MnFePd₃Ni₃ (P-4m2); PBEsol; ΔEf -0.07 eV atom⁻¹
Cd₃S₂Te (P-3m1); LDA; ΔEf -0.45 eV atom⁻¹
nickel (Fd-3m); LDA; average volume per atom 10.5 Å^3/atom; vs lab value: Ni (Fm-3m): volume 10.94 Å³/atom (diffraction)
ScCdInO₄ (R3m), -3% (11-20) biaxial strain, out-of-plane dimension fixed; PBE; electron band mass 0.29 m_0